compound, experimental value, theory, remark, highest zone-center phonon frequency [cm⁻¹]
rocksalt lithium iodide, "LiI (Fm-3m): highest zone-centre phonon 144 cm⁻¹ (film, far-infrared transmission)", HSEsol, without LO-TO splitting, 143